Calculated properties

Cu2InGaTe4 (I-4)
functional: GGA-PBEsol
volume: 28 Å³ per atom

α-NiS (P63/mmc), +2.4% biaxial strain in the (11-20) plane, other dimensions held
functional: PET-OMat-S (machine-learned potential)
energy relative to the unstrained cell: 12.84 meV/atom
mean in-plane stress, positive in tension: 6.064 GPa

In3GaP3As (Pmm2), +1.2% biaxial strain in the (001) plane
functional: GGA-PBEsol
energy relative to the unstrained cell: 1.869 meV/atom
mean in-plane stress, positive in tension: 1.085 GPa

YGa4N5 (R-3m), on the lattice of YSc4N5
functional: GGA-PBEsol
mean distance to the nearest neighbour: 2.259 Å
mean distance from the Ga site to its 6 nearest neighbours: 2.251 Å

AlB7N8 (Pmm2), at 2 GPa
functional: HSE06@PBE
computed smallest direct gap: 3.926 eV

NiAl7 (I4/mmm), +3.6% biaxial strain in the (001) plane, other dimensions held
functional: GGA-PBE
density of states within about 0.2 eV of the Fermi level: 0.335 states/eV per atom

MgSiAs2 (P3m1)
functional: HSE
computed band gap: 0.0 eV
lab value: MgSiAs2 (I-42d): band gap = 1.83 eV

Hf2TaTiO8 (Pmm2)
functional: SevenNet-l3i5 (machine-learned potential)
lowest optical phonon at the zone centre (negative if imaginary): -137.8 cm⁻¹

ZrNb5CN5 (P4mm)
functional: GGA-PBEsol
lattice constant a: 3.126 Å
lattice constant c: 13.29 Å
density: 8.159 g/cm³
mean distance to the nearest neighbour: 2.171 Å

Cd3Se2Te (I4/mmm)
functional: PET-OMat-S (machine-learned potential)
lowest optical phonon at the zone centre (negative if imaginary): 22.68 cm⁻¹

ilmenite-type MgSnO3 (R-3)
functional: DFT-LDA
static permittivity: 10
lab value: MgSnO3 (phase not stated): static permittivity = 33 (ceramic, 293 K, at 1 MHz)

Zn2SSe (P3m1), +2% biaxial strain in the (0001) plane, other dimensions held
functional: PW91
mean electron mass: 0.13 electron masses

Ta3NbC4 (Pm-3m)
functional: r²SCAN
computed band gap: 0.0 eV

SrCaSn2O6 (Imm2)
functional: PBE+U
lowest optical phonon at the zone centre (negative if imaginary): -80.48 cm⁻¹

In3GaAs4 (R3m), +1.2% uniaxial strain along [0001]
functional: PET-OMAD-S (machine-learned potential)
energy relative to the unstrained cell: 1.118 meV/atom
uniaxial stress, positive in tension: 1.090 GPa

omega-Ta (P6/mmm)
functional: GGA-PBE
density of states within about 0.2 eV of the Fermi level: 1.037 states/eV per atom
mean Fermi velocity: 4.595 10⁵ m/s
elastic constant C11: 294.0 GPa
elastic constant C12: 174.7 GPa
elastic constant C13: 88.01 GPa
elastic constant C33: 428.6 GPa

HfSnS4 (Pc)
functional: SevenNet-l3i5 (machine-learned potential)
remark: without LO-TO splitting
top optical phonon: 346 cm⁻¹

LiPO2 (R-3m)
functional: HSE06@PBE
computed band gap: 1.7 eV

MgLiBi (P4/nmm)
functional: rev-vdW-DF2
volume: 24 Å³ per atom

LiFeHf2F11 (C2/m)
functional: PBE+U
energy of formation: -3.8 eV per atom

Re2SeTe3 (P3m1)
functional: LAK
density of states within about 0.2 eV of the Fermi level: 0.340 states/eV per atom
spin polarisation near the Fermi level: 95.58 %
largest spin moment on one atom: 1.253 μB

NbMo2 (Fmmm)
functional: AM05
volume: 16 Å³ per atom

Pd3AuSn2 (P-3m1), -1% uniaxial strain along [1-100]
functional: PET-OMat-S (machine-learned potential)
energy relative to the unstrained cell: 0.394 meV/atom
uniaxial stress, positive in tension: -0.688 GPa

SrZrGaSb (Amm2), +2% uniaxial strain along [100]
functional: RPBE
density of states within about 0.2 eV of the Fermi level: 0.596 states/eV per atom
mean Fermi velocity: 3.644 10⁵ m/s

HfSnGeSi3N8 (Pm), at 3 GPa
functional: HSE06@PBE
computed band gap: 3.3 eV

CsGaS2-mC16, +1.2% biaxial strain in the (001) plane
functional: HSE06@PBE
computed band gap: 4.0 eV

LiPbBi (F-43m)
functional: DFT-LDA
density of states within about 0.2 eV of the Fermi level: 0.260 states/eV per atom
mean Fermi velocity: 5.245 10⁵ m/s
elastic constant C11: 34.77 GPa
elastic constant C12: 33.94 GPa
elastic constant C44: -7.76 GPa

PtCo3GeSi3 (Pm), -1.2% biaxial strain in the (001) plane
functional: vdW-DF-cx
density of states at the Fermi level: 0.288 states/eV per atom

AlP2N3 (C2/m), +1% biaxial strain in the (001) plane
functional: rev-vdW-DF2
volume: 12 Å³ per atom

Cd3ZnSe2Te2 (Cm), -3% uniaxial strain along [001]
functional: Stillinger-Weber (force field)
energy relative to the unstrained cell: 5.616 meV/atom
uniaxial stress, positive in tension: -2.022 GPa

wurtzite MgTe, at 2 GPa
functional: rSCAN
computed smallest direct gap: 3.314 eV
lab value: MgTe (β, wurtzite, P63mc) at ambient pressure: band gap = 3.49 eV (direct)

Pt2TeSe3 (P2/m), +2% biaxial strain in the (001) plane
functional: DFT-LDA
computed band gap: 0.0 eV